DFT results

Task: estimate the PET-OMat-S (machine-learned potential) result for Co₆MgGe₃Si₃ (P6̄m2) (ε_biax = +2.4% in the (0001) plane).
Answer: volume per atom 13.0 Å^3/atom

Task: estimate the LAK result for Ti₂P₄Te (P6̄m2) (remark: doubtful: it includes the strain energy of another functional's geometry).
Answer: heat of formation 0.03 eV atom⁻¹

Task: estimate the PBEsol result for spinel cadmium thiochromite (ε_biax = +1% in the (001) plane).
Answer: magnetic moment per atom 0.86 μB per atom
Experiment gives CdCr2S4 (spinel, Fd-3m) a saturation moment per atom of 0.793 μB (single crystal, 4.2 K, vapor transport grown).

Q: What does SCAN give for CoMn (Pm3̄m) (ε_biax = +3% in the (111) plane)?
A: The volume per atom is 11.9 Å^3/atom.

Q: What does PBEsol give for HfN (P63/mmc) (+3% biaxial strain in the (0001) plane, other dimensions held)?
A: The nearest-neighbor distance averaged over all atoms is 2.300 angstrom, the minimum distance from Hf to its nearest neighbors is 2.300 angstrom and the maximum first-shell bond length around hafnium is 2.300 angstrom.

Task: estimate the RPBE result for MgZnSi2N4 (Pc).
Answer: calculated minimum vertical band gap 4.082 eV

Q: What does PBE give for ordered Mg₀.₅Zn₀.₅Se₀.₇₅Te₀.₂₅ (P3m1)?
A: The lowest Γ-point phonon frequency excluding acoustic modes (imaginary reported as negative) is 34.25 cm^-1.

Q: What does PET-OMat-S (machine-learned potential) give for InGaN2 (Cm) (-3% uniaxial strain along [001])?
A: The volume per atom is 13.5 Å^3/atom.

Q: What does PBEsol give for ordered In₀.₅Ga₀.₅P₀.₅As₀.₅ (P4̄m2) (ε_biax = -2.4% in the (110) plane)?
A: The calculated VBM–CBM gap is 0.43 eV.

Q: What does PBE0 give for ordered InTe₀.₅S₀.₅ (Fmmm) (-1.6% uniaxial strain parallel to [001])?
A: The calculated VBM–CBM gap is 0.81 eV.

Q: What does PBE give for rhodochrosite (manganese(II) carbonate) (ε_biax = -1% in the (101̄0) plane)?
A: The volume per atom is 10.4 Å^3/atom.
In experiments on unstrained MnCO3 (R-3c), the volume is 10.32 Å³/atom (diffraction).

Task: estimate the PBE result for ordered Cd₀.₅Zn₀.₅MnTe₂ (R3m) (-0.8% uniaxial strain parallel to [112̄0]).
Answer: mean transverse strain ε_trans 0.266 %

Task: estimate the PBEsol result for InGaAl2O6 (R3) (at 7.5 GPa).
Answer: lowest Γ-point phonon frequency excluding acoustic modes (imaginary reported as negative) 164.9 cm^-1, average high-frequency dielectric constant 3.877, n∞ (orientational average) 1.969 and Δn (ne − no) -0.011

Q: What does r²SCAN give for GeSi₂ (Imm2) (ε_biax = +0.8% in the (001) plane) (remark: without LO-TO splitting)?
A: The highest-frequency Γ mode without LO–TO splitting is 481 cm^-1.

Task: estimate the EAM (force field) result for Co5Cu3 (P-6m2) (+2.4% biaxial strain in the (0001) plane, other dimensions held).
Answer: E_strain 14.21 meV atom⁻¹ and average in-plane stress (tensile positive) 7.704 GPa

Task: estimate the LDA result for In4C2Ge (R3m).
Answer: average DOS within approximately ±0.2 eV of the Fermi level 0.318 states/eV per atom

Task: estimate the LDA (VWN) result for ScGe₂SbTe₅ (P3m1) (+0.5% uniaxial strain parallel to [112̄0]).
Answer: calculated VBM–CBM gap 0.40 eV

Task: estimate the PBEsol result for Te8O (C2).
Answer: heat of formation -0.10 eV atom⁻¹

Task: estimate the r²SCAN result for Ga₂Ru₂Th (I4/mmm).
Answer: volume per atom 18.2 Å^3/atom

Q: What does optB88-vdW give for BaB₂ZrO₆ (R3̄) (ε_biax = -2% in the (0001) plane) (remark: doubtful)?
A: The harmonic average of the effective mass of holes over crystal directions is 7.569 mₑ.

Task: estimate the r²SCAN result for RuHfSr₂O₆ (C2/m) (ε_biax = +4.5% in the (001) plane).
Answer: magnetic moment per atom 0.20 μB per atom

Q: What does MACE-MPA-0 (machine-learned potential) give for ordered Ta₀.₂₅Nb₀.₇₅P (Imm2)?
A: The heat of formation is -0.97 eV atom⁻¹.

Q: What does PBE give for PtHg2GaPb2 (R-3m) (+3% shear strain between [0001] and [11-20])?
A: The nearest-neighbor distance averaged over all atoms is 2.908 angstrom, the minimum distance from Hg to its nearest neighbors is 2.908 angstrom and the maximum first-shell bond length around mercury is 3.511 angstrom.

Q: What does optB86b-vdW give for Ca₄NSbBr₂ (I4̄m2) (remark: doubtful)?
A: The harmonic average of the effective mass of holes over crystal directions is 0.895 mₑ.

Q: What does PBEsol give for Si3As4 (P31c) (remark: without LO-TO splitting)?
A: The highest-frequency Γ mode without LO–TO splitting is 417 cm^-1.

Q: What does r²SCAN give for SnGe₂O₃ (P4/mmm)?
A: The average DOS within approximately ±0.4 eV of the Fermi level is 0.240 states/eV per atom.

Task: estimate the PBE+U result for CrLaSi₂O₇ (Cmme).
Answer: largest atomic spin magnetic moment 2.890 μB

Task: estimate the MACE-MPA-0 (machine-learned potential) result for GeS (P63mc) (remark: doubtful: it includes the strain energy of another functional's geometry).
Answer: heat of formation -0.08 eV atom⁻¹
When GeS (Pnma) is measured, the formation enthalpy is -0.358 eV/atom (298 K).

Q: What does PBE give for In2PSb (C222)?
A: The ρ is 6.442 g cm⁻³, the nearest-neighbor distance averaged over all atoms is 2.805 angstrom, the lattice constant a is 3.238 angstrom, the unit-cell parameter b is 7.732 angstrom, the length of lattice vector c is 7.874 angstrom and the avg. NN distance at the P site (6 neighbors) is 2.900 angstrom.

Task: estimate the LDA result for defect chalcopyrite Al₂HgTe₄ (at a pressure of 1 GPa).
Answer: harmonic average of the effective mass of holes over crystal directions 0.228 mₑ

Q: What does PBE+D3(BJ) give for SnHfS₂Se₂ (P3m1)?
A: The volume per atom is 23.7 Å^3/atom.

Q: What does PBE give for ZrSi₂N₄ (Pm) (-2.4% uniaxial strain parallel to [010])?
A: The volume per atom is 12.2 Å^3/atom.